DFT results

Q: What does rVV10 give for PbBr$_{2}$ [R$\bar{3}$m] (started as R-3m (form 1))?
A: The mean atomic volume is 35.7 Å3/atom.
When PbBr2 (Pnma) is measured, the volume is 30.32 Å³/atom (diffraction).

Task: estimate the DFT (LDA) result for AuCuSn2 [P-3m1] (+1.6% biaxial strain in the (0001) plane).
Answer: density of states N(E) averaged over approximately E$_{F}$ ± 0.2 eV 0.314 states/eV per atom, ⟨v$_{F}$⟩ 11.64 10⁵ m/s, E$_{strained}$ − E$_{unstrained}$ 5.694 meV atom⁻¹ and average of the two in-plane principal stresses (tension taken as positive) 2.734 GPa